Calculated properties

PdCo2NiGe2 [No. 156] was studied in PBEsol, where its elastic constant C13 equals 130.1 GPa, its elastic constant C33 equals 279.5 GPa, its elastic constant C44 equals 55.91 GPa, its maximum atom-resolved spin moment equals 0.230 μB, its Voigt-Reuss-Hill Poisson ratio ν_VRH equals 0.360 and its isotropic aggregate V_P equals 5.410 km s⁻¹.
Within PBEsol, Fe5Co3Pt2 [No. 123] is found to have an elastic constant C13 of 192.6 GPa, an elastic constant C33 of 289.3 GPa, an elastic constant C44 of 131.5 GPa, a maximum atom-resolved spin moment of 3.006 μB, a Voigt-Reuss-Hill Poisson ratio ν_VRH of 0.311 and an isotropic aggregate V_P of 5.403 km s⁻¹.
Mg4FeRh5 [P4/mmm] was studied in PBEsol, where its elastic constant C13 equals 105.5 GPa, its elastic constant C33 equals 196.4 GPa, its elastic constant C44 equals 90.84 GPa, its maximum atom-resolved spin moment equals 3.216 μB, its Voigt-Reuss-Hill Poisson ratio ν_VRH equals 0.284 and its isotropic aggregate V_P equals 5.520 km s⁻¹.
As measured, Ca2CuFeO3Se (P-42m) has an ordered moment of 4.02 μB (for Fe, 8 K, neutron powder diffraction). Ca2CuFeO3Se [P4/nmm] was studied in r2SCAN, where its elastic constant C13 equals 57.82 GPa, its elastic constant C33 equals 143.2 GPa, its elastic constant C44 equals 47.41 GPa, its maximum atom-resolved spin moment equals 3.777 μB, its Voigt-Reuss-Hill Poisson ratio ν_VRH equals 0.272 and its isotropic aggregate V_P equals 5.896 km s⁻¹.
Sc2ZrIn [No. 139] was studied in PBEsol, where its elastic constant C13 equals 57.75 GPa, its elastic constant C33 equals 106.4 GPa, its elastic constant C44 equals 43.36 GPa, its Voigt-Reuss-Hill Poisson ratio ν_VRH equals 0.280, its isotropic aggregate V_P equals 4.821 km s⁻¹ and its S-wave velocity of the polycrystalline material equals 2.664 km s⁻¹.
Within PBEsol, FeCo2Pt3Ni2 [P4mm] is found to have an elastic constant C13 of 214.8 GPa, an elastic constant C33 of 278.9 GPa, an elastic constant C44 of 126.3 GPa, a maximum atom-resolved spin moment of 2.744 μB, a Voigt-Reuss-Hill Poisson ratio ν_VRH of 0.333 and an isotropic aggregate V_P of 4.988 km s⁻¹.
Within PBEsol, MnFe2MgN [P4/mmm] is found to have an elastic constant C13 of 117.5 GPa, an elastic constant C33 of 418.6 GPa, an elastic constant C44 of 108.2 GPa, a maximum atom-resolved spin moment of 1.324 μB, a Voigt-Reuss-Hill Poisson ratio ν_VRH of 0.264 and an isotropic aggregate V_P of 7.312 km s⁻¹.
PbCdSnS3 [No. 156] was studied in PBEsol, where its elastic constant C13 equals 52.56 GPa, its elastic constant C33 equals 92.50 GPa, its elastic constant C44 equals 32.37 GPa, its Voigt-Reuss-Hill Poisson ratio ν_VRH equals 0.326, its isotropic aggregate V_P equals 4.000 km s⁻¹ and its S-wave velocity of the polycrystalline material equals 2.031 km s⁻¹.
Within PBEsol, Sc4InAl3N8 [No. 160] is found to have an elastic constant C13 of 94.18 GPa, an elastic constant C33 of 488.9 GPa, an elastic constant C44 of 146.4 GPa and a Voigt-Reuss-Hill Poisson ratio ν_VRH of 0.217.
K5PtAuO2 [No. 123] was studied in PBEsol, where its elastic constant C13 equals 9.34 GPa, its elastic constant C33 equals 76.73 GPa, its elastic constant C44 equals 8.08 GPa and its Voigt-Reuss-Hill Poisson ratio ν_VRH equals 0.276.
Within PBEsol, YAgCu [No. 107] is found to have an elastic constant C13 of 78.89 GPa, an elastic constant C33 of 135.3 GPa, an elastic constant C44 of 33.10 GPa, a Voigt-Reuss-Hill Poisson ratio ν_VRH of 0.343, an isotropic aggregate V_P of 4.144 km s⁻¹ and a S-wave velocity of the polycrystalline material of 2.026 km s⁻¹.
SrMnPdAs2 [No. 119] was studied in r2SCAN, where its elastic constant C13 equals 52.32 GPa, its elastic constant C33 equals 60.71 GPa, its elastic constant C44 equals 29.10 GPa, its maximum atom-resolved spin moment equals 3.989 μB, its Voigt-Reuss-Hill Poisson ratio ν_VRH equals 0.316 and its isotropic aggregate V_P equals 3.886 km s⁻¹.